According to DFT-PBE, VPt2NiSi2 [Pmc21] has a calculated electronic band gap of 0.00 eV. According to SevenNet-l3i5 (machine-learned potential), ScAlN2 [P4/mmm] (-1.2% biaxial strain parallel to (100)) has a V/N of 10.0 Å³ per atom. According to DFT-PBEsol, Ti3NbN4 [Cmmm] has a V/N of 9.6 Å³ per atom. According to DFT-PBE, NbZrGe2O8 [I-4m2] (remark: doubtful: it includes the strain energy of another functional's geometry) has a formation energy of -2.17 eV per atom. At the WC level, ErMg2 Laves phase shows a total magnetic moment per atom of 0.78 μ_B/atom. At the RPBE level, Li2TiWO6 [R3] (-2.25% [0001] uniaxial strain) shows a calculated E_g^dir of 2.979 eV. According to WC, SnSiGe2 [P-4m2] (+1.2% [001] uniaxial strain) has a V/N of 24.9 Å³ per atom. According to HSEsol, WVS4 [P-6m2] (+3% biaxial strain in the (10-10) plane) has a highest spin magnetic moment among all atomic sites of 0.997 Bohr magnetons. According to PBE+D3, In3AlO6 [Cm] has a calculated electronic band gap of 0.96 eV. According to r2SCAN+rVV10, Bi2Mn2O3Se2 [I4/mmm] (+3% [100] uniaxial strain) (remark: not the ground state) has a total magnetic moment per atom of 1.11 μ_B/atom. At the RPBE level, Ba3IrMn2O9 [R3m] (-4.5% equibiaxial strain in (0001), other strain components zero) shows a total magnetic moment per atom of 0.05 μ_B/atom. At the DFT-PBEsol level, Li2TaNbO6 [C2] (+1% [001] uniaxial strain) shows an average electron effective mass of 1.94 m₀. According to PET-OMat-S (machine-learned potential), Ge2Si [C2/m] has a V/N of 22.5 Å³ per atom. At the PBE+U level, YMn2NbO6 [P21/c] shows a highest spin magnetic moment among all atomic sites of 4.590 Bohr magnetons. At the DFT-r2SCAN level, ErNbInC [P63mc] shows a DOS near E_F (about ±0.2 eV) of 0.363 states/eV per atom, a spin polarization near the Fermi level of -6.75 % and a highest spin magnetic moment among all atomic sites of 2.962 Bohr magnetons. At the DFT-PBEsol level, PbSnTe2 [R-3m] shows a single-crystal elastic constant C33 of 67.91 GPa and a single-crystal elastic constant C44 of 48.19 GPa. According to DFT-r2SCAN, TlTi5S8 [C2/m] has a shortest S–X distance (X in the first shell) of 2.386 Å and a longest S bond length in the first coordination shell of 2.528 Å. At the DFT-PBE level, Mn2OSe [R-3m] shows a DOS near E_F (about ±0.2 eV) of 0.454 states/eV per atom, a mean Fermi speed of 3.682 10⁵ m/s, a spin polarization near the Fermi level of 6.04 % and a highest spin magnetic moment among all atomic sites of 3.781 Bohr magnetons. At the DFT-PBEsol level, In3Al3PAs5 [P3m1] shows an average electron effective mass of 0.06 m₀. According to rVV10, GeSnO2 [Cmc21] has a V/N of 17.1 Å³ per atom. At the DFT-r2SCAN level, FeSO3F [P21/c] shows a total magnetic moment per atom of 0.00 μ_B/atom. According to DFT-PBEsol, Sb2B3N5 [R3m] (+1% [0001] uniaxial strain) has an average transverse strain of -0.029 %. At the DFT-PBE level, MgZn5O6 [P3m1] shows a ρ of 5.004 g/cc, a nearest-neighbor distance averaged over all atoms of 2.000 Å, a lattice constant a of 3.291 Å, a c lattice constant of 15.83 Å and an average Mg-site bond length (4 nearest neighbors) of 1.988 Å. At the DFT-PBEsol level, dimanganese antimonide (Mn2Sb) [P4/nmm] (FM spin arrangement) shows a V/N of 15.5 Å³ per atom. As measured, Mn2Sb (P4/nmm) has a volume of 18.17 Å³/atom (diffraction).